PBE+U gives Cs$_2$Mn$_4$O$_9$ [I-42d, no. 122] a largest spin moment on one atom of 3.050 μB. PBEsol gives LiMnF$_3$ [R-3, no. 148] (-1% biaxial strain in the (11-20) plane) a largest spin moment on one atom of 4.073 μB, an energy relative to the unstrained cell of 0.646 meV/atom and a mean in-plane stress, positive in tension of -0.880 GPa. PBE gives CuAlCr4S8 [F-43m] (+2% biaxial strain in the (111) plane, other dimensions held) a largest spin moment on one atom of 3.039 μB. As measured, unstrained CuAlCr4S8 (F-43m) has an ordered moment of 2.2 μB (for Cr, 2 K, powder neutron diffraction). PBE predicts that an isolated sheet of VOBrI (on the lattice of NbOBrI) has a largest spin moment on one atom of 1.044 μB. HSE06 predicts that chromium(II) selenide [P6$_3$mc, no. 186] has a largest spin moment on one atom of 3.945 μB. In experiments on CrSe (phase not stated), the ordered moment is 2.9 μB (for Cr, in the basal plane, only the component perpendicular to c; non-collinear umbrella structure, total moment is larger, neutron diffraction). r2SCAN gives AgNiP2O7 [Cc] a largest spin moment on one atom of 1.680 μB. r2SCAN predicts that an isolated sheet of MnBi$_2$Te$_4$ has a largest spin moment on one atom of 4.290 μB. LDA predicts that LiSr$_2$CoN$_2$ [P4$_2$/mnm, no. 136] (spins alternating (001) planes) has a largest spin moment on one atom of 1.381 μB. rSCAN predicts that HgMnTe$_2$ [R3m, no. 160] (remark: not the ground state) has a largest spin moment on one atom of 4.327 μB. PBE+U gives Sr2LaNi4O8 [Amm2] a largest spin moment on one atom of 1.720 μB. HSE06 gives NaFe$_2$S$_4$ [P2/m, no. 10] a largest spin moment on one atom of 2.303 μB. r2SCAN predicts that CuMnV$_2$O$_6$ [R3, no. 146] has a largest spin moment on one atom of 4.390 μB. PBE+U predicts that MgFeF4 [Cmmm] (-2.25% uniaxial strain along [001]) has a largest spin moment on one atom of 3.814 μB, an energy relative to the unstrained cell of 2.386 meV/atom and a uniaxial stress, positive in tension of -2.592 GPa. PBE gives FeAl$_2$F$_9$ [P-3m1, no. 164] (+1% biaxial strain in the (0001) plane) a largest spin moment on one atom of 4.186 μB, an energy relative to the unstrained cell of 1.159 meV/atom and a mean in-plane stress, positive in tension of 1.572 GPa. PBE predicts that V$_3$BiSb [R-3m, no. 166] has a largest spin moment on one atom of 0.000 μB. LDA predicts that an isolated sheet of ferric chloride has a largest spin moment on one atom of 3.711 μB.